At the PBE+U level, tetragonal Mn4Al6WO16 (I-4, no. 82) shows a largest local magnetic moment (spin contribution) of 4.620 Bohr magnetons.
According to GGA-PBE, HfSnO4 (R-3m) has an average volume per atom of 11.3 Å3/atom.
According to PET-OMAD-S (machine-learned potential), a sheet of SrHfS6 has a heat of formation of -0.94 eV atom⁻¹.
According to GGA-PBEsol, cubic KF (Fm-3m, no. 225) (+1% [001] uniaxial strain) (remark: doubtful) has a hole eff. mass (directional harmonic avg.) of 2.687 m_0.
At the GGA-PBE level, a sheet of Re3Te2Se2Br (+1% biaxial strain in its plane) shows a valence band maximum below the vacuum level of 5.97 eV.
At the GGA-PBEsol level, rhombohedral Zn2AsF (R3m, no. 160) (under 5 GPa) shows a ΔV/V of -8.259 %.
According to GGA-PBE, hexagonal SiC (P-6m2, no. 187) has an average volume per atom of 11.1 Å3/atom. Measurements on SiC (R3m) find a volume of 10.36 Å³/atom (diffraction).
At the PET-MAD-S 1.6 (machine-learned potential) level, Ti5Al2C3 MAX phase (-1% [0001] uniaxial strain) shows an average volume per atom of 13.1 Å3/atom.
At the MACE-MPA-0 (machine-learned potential) level, MoCo2 (Fd-3m) (-0.75% uniaxial strain along [001]) shows an average volume per atom of 12.0 Å3/atom.
At the revPBE level, MgCu2-type LuAl2 (+0.75% (001) biaxial strain) shows a DOS within ~0.2 eV of EF of 0.575 states/eV per atom.
At the revTPSS level, tetragonal ZrNbO4 (P-4m2, no. 115) (-1.5% (001) biaxial strain) (remark: doubtful: the average over energy may be far from the value at the Fermi level itself, and can even change the other way) shows a DOS within ~0.2 eV of EF of 0.639 states/eV per atom.
At the DFT-LDA level, rhombohedral Li2HgSi2O6 (R-3, no. 148) (remark: doubtful: it includes the strain energy of another functional's geometry) shows a heat of formation of -2.10 eV atom⁻¹.
According to PET-OMat-S+D3(BJ) (machine-learned potential), rhombohedral Hf3Si3N8 (R3, no. 146) has a Hill-averaged shear modulus GH of 81.26 GPa, a Young's modulus (Voigt–Reuss–Hill average) of 207.4 GPa, a c11 of 238.2 GPa, a c12 of 93.42 GPa, a c13 of 94.88 GPa and a c33 of 371.4 GPa.
According to DFT-LDA, monoclinic ZrSnS4 (P2/m, no. 10) has an average volume per atom of 21.2 Å3/atom.
According to GGA-PBEsol, tetragonal SrCaW2S6 (P4/mmm, no. 123) has an average volume per atom of 20.7 Å3/atom.
At the r²SCAN level, Ni8GeSi7 (Pm) (+1.5% uniaxial strain along [100]) (remark: doubtful) shows an E(ε) − E(0) of 1.638 meV atom⁻¹.